First-principles data

We ran PBE+D3(BJ) on WSeTe (space group P-6m2) (+0.75% biaxial strain parallel to (0001)) and found that its lowest q = 0 optical phonon frequency ν_opt (minus sign if imaginary) is 26.96 cm^-1. We ran DFT-LDA on ScAlAs2 (space group P4/mmm) and found that its average volume per atom is 19.0 Å^3/atom. When AlN (aluminum nitride) (space group Fm-3m) (3 GPa) is calculated with PET-MAD-S 1.6 (machine-learned potential), the average volume per atom is 8.1 Å^3/atom. In experiments on AlN (P63mc) at ambient pressure, the volume is 10.43 Å³/atom (diffraction). When ordered Si0.375Ge0.625 (space group Cm) (+1% biaxial strain parallel to (001)) is calculated with GFN1-xTB (tight binding), the total energy per atom referenced to zero strain is 1.824 meV/atom and the direction-averaged in-plane stress σ_ip (positive for tension) is 1.233 GPa. We ran MACE-MPA-0 (machine-learned potential) on ScGa2Al3N6 (space group P3m1) (remark: without LO-TO splitting) and found that its ω_max(Γ) is 775 cm^-1. When Al3PAs2 (space group Cc) is calculated with DFT (PBEsol), the calculated band gap E_g is 1.34 eV. We ran DFT-LDA on ordered Mg0.5Zn0.5O (space group Pmmn) (biaxially strained by +2% in the (010) plane, cell otherwise fixed) and found that its calculated direct band gap is 2.587 eV. When Mg0.5Zn0.5O (alloy, P63mc) is measured, the band gap is 4.5 eV (film). We ran SevenNet-l3i5 (machine-learned potential) on NiSe (space group R3m) (remark: doubtful: it includes the strain energy of another functional's geometry) and found that its enthalpy of formation is -0.30 eV atom⁻¹. In the lab, NiSe (phase not stated) shows a formation enthalpy of -74.9 kJ/mol, or -0.388 eV/atom (298 K). We ran optB88-vdW on tetragonal double perovskite Sr2IrCoO6 and found that its density of states within about 0.2 eV of the Fermi energy is 0.565 states/eV per atom, its spin polarization around the Fermi energy is -39.11 % and its largest atomic spin magnetic moment is 2.730 μ_B. We ran PET-MAD-S 1.6 (machine-learned potential) on Nb5VN3 (space group Cm) (+0.75% biaxial strain parallel to (001)) and found that its total energy per atom referenced to zero strain is 1.266 meV/atom and its direction-averaged in-plane stress σ_ip (positive for tension) is 2.054 GPa. We ran r2SCAN meta-GGA on MgTi (space group R-3m) and found that its lowest q = 0 optical phonon frequency ν_opt (minus sign if imaginary) is 126.2 cm^-1. We ran PBE+D3(BJ) on ordered AlTe0.5Se0.375S0.125 (space group P3m1) (keeping the Ga8Te4Se3S lattice) and found that its calculated direct band gap is 0.866 eV.